Computed values

Q: What does PBEsol give for SrMgSe2 (R-3m) (remark: without LO-TO splitting)?
A: The highest-frequency Γ mode without LO–TO splitting is 253 cm-1.

Task: estimate the LDA result for rhombohedral lithium metaniobate (R3c) (remark: without LO-TO splitting).
Answer: highest-frequency Γ mode without LO–TO splitting 890 cm-1
Measurements on LiNbO3 (R-3) find a highest zone-centre phonon of 738 cm⁻¹ (powder, Raman scattering).

Task: estimate the PBE result for YAlN2 (I4_1/amd) (remark: without LO-TO splitting).
Answer: highest-frequency Γ mode without LO–TO splitting 631 cm-1

Q: What does LDA give for Al2AsBi (R3m) (remark: without LO-TO splitting)?
A: The highest-frequency Γ mode without LO–TO splitting is 352 cm-1.

Task: estimate the SevenNet-0 (machine-learned potential) result for HfWN (P31m) (remark: without LO-TO splitting).
Answer: highest-frequency Γ mode without LO–TO splitting 534 cm-1

Task: estimate the LDA result for SnSi2Ge3 (I-4m2) (+3% biaxial strain in the (001) plane) (remark: without LO-TO splitting).
Answer: highest-frequency Γ mode without LO–TO splitting 375 cm-1

Q: What does PBEsol give for ZnCdGaAl3O8 (R3m) (+1.5% biaxial strain in the (0001) plane, other dimensions held) (remark: without LO-TO splitting)?
A: The highest-frequency Γ mode without LO–TO splitting is 760 cm-1.

Task: estimate the MACE-MPA-0 (machine-learned potential) result for Sr2HfPbO6 (Pmm2) (remark: without LO-TO splitting).
Answer: highest-frequency Γ mode without LO–TO splitting 695 cm-1

Task: estimate the SevenNet-l3i5 (machine-learned potential) result for Li2BiNbO6 (P4/m) (remark: without LO-TO splitting).
Answer: highest-frequency Γ mode without LO–TO splitting 731 cm-1

Q: What does MACE-MPA-0 (machine-learned potential) give for Ba2SrTi3O9 (P3m1) (remark: without LO-TO splitting)?
A: The highest-frequency Γ mode without LO–TO splitting is 782 cm-1.

Task: estimate the PBE result for SnGe (F-43m) (at 1.5 GPa) (remark: without LO-TO splitting).
Answer: highest-frequency Γ mode without LO–TO splitting 227 cm-1

Task: estimate the GFN1-xTB (tight binding) result for a two-dimensional structure of carbon (uniaxially strained by -1.5% along a shortest lattice vector) (remark: without LO-TO splitting).
Answer: highest-frequency Γ mode without LO–TO splitting 1543 cm-1

Task: estimate the MACE-MPA-0 (machine-learned potential) result for AuInS2 (C2/m) (remark: without LO-TO splitting).
Answer: highest-frequency Γ mode without LO–TO splitting 227 cm-1

Q: What does PET-OMat-S (machine-learned potential) give for TaNbP8 (P4/mmm) (remark: without LO-TO splitting)?
A: The highest-frequency Γ mode without LO–TO splitting is 415 cm-1.

Task: estimate the PET-OMat-S (machine-learned potential) result for SnSi3C4 (Amm2) (remark: without LO-TO splitting).
Answer: highest-frequency Γ mode without LO–TO splitting 817 cm-1

Task: estimate the PBE result for HgTe (F-43m) (at 2 GPa) (remark: without LO-TO splitting).
Answer: highest-frequency Γ mode without LO–TO splitting 111 cm-1
In experiments on HgTe (zinc blende, F-43m), the highest zone-centre phonon is 116 cm⁻¹ (film, 1.5 K, resonant Raman scattering).